The (11-20) surface of Ga2AlSb3 [P3m1] (6.5 Å film) was studied in DFT (LDA), where its mean nearest-neighbour distance equals 2.630 Å, its slab thickness d between the centres of the outermost atoms equals 4.872 Å and its shortest nearest-neighbor distance equals 2.612 Å. Cd₆ZnHgSe₈ [#1] was studied in PET-OMat-S (machine-learned potential), where its polycrystalline transverse sound velocity equals 1.698 km/s and its Debye temperature from elastic constants equals 184.5 K. the Al₅N₃As₂ (100) surface [#119] (film thickness 3.5 Å) was studied in vdW-DF (remark: doubtful: it includes the strain energy of another functional's geometry), where its specific surface energy equals 0.74 J/m^2. the LaMn₂Si₂ (101) surface [#139] (film thickness 11.1 Å) was studied in DFT (LDA), where its N(E) within ~0.2 eV of E_F equals 0.789 states/eV per atom, its spin polarization near the Fermi level equals -14.28 % and its largest on-site spin moment equals 3.096 μ_B. Within DFT-PBEsol, In₂GaAlO₆ [#148] is found to have a formation energy of -2.03 eV per atom. CaZrTa₂O₈ [#5] was studied in HSE06@PBE, where its calculated largest eigenvalue gap in the neighborhood of the Fermi level equals 5.511 eV and its calculated E_gap (HOMO-LUMO) equals 5.511 eV. the orthorhombic SrHfO₃ (100) surface [#62] (film thickness 11.6 Å) was studied in DFT-PBEsol, where its E_vac − E_CBM equals 2.15 eV. the CrTaO₄ (100) surface [#65] (film thickness 9.7 Å) was studied in DFT-PBEsol, where its mean nearest-neighbour distance equals 1.910 Å, its slab thickness d between the centres of the outermost atoms equals 8.819 Å and its shortest nearest-neighbor distance equals 1.814 Å. Within DFT-PBEsol, a sheet of HfZrTiSe6 is found to have an E_vac − E_CBM of 5.31 eV. Within DFT-PBE, an isolated sheet of GaTe is found to have a cell parameter a of 4.130 Å and a vertical distance between the top and bottom atoms of 5.024 Å. MoSe₂ [#8] was studied in GW (G₀W₀@PBE), where its calculated E_gap equals 1.04 eV. In experiments on MoSe2 (P63/mmc), the band gap is 1.11 eV. Within DFT-PBE, the NbWMoC₃ (010) surface [#38] (film thickness 5.9 Å) is found to have a work function of 4.18 eV. Within revTPSS, Si substituting for Sb in Ga2AsSb [P3m1] (1 in 9) (remark: doubtful: it includes the strain energy of another functional's geometry) is found to have a ΔE_sub of 0.48 eV. Within DFT (LDA), an isolated sheet of Ge₂Al₂S₅ [#164] (2-layer) (remark: doubtful: the average over energy may be far from the value at the Fermi level itself, and can even change the other way) is found to have a N(E) within ~0.2 eV of E_F of 0.042 states/eV per atom. Within SevenNet-l3i5 (machine-learned potential), the MoCrAl (110) surface [#107] (film thickness 10.8 Å) is found to have a specific surface energy of 1.94 J/m^2. Within DFT-PBEsol, the (100) surface of Ru3RhCo2Al6 [P2/m] (12.4 Å film) is found to have a specific surface energy of 2.56 J/m^2.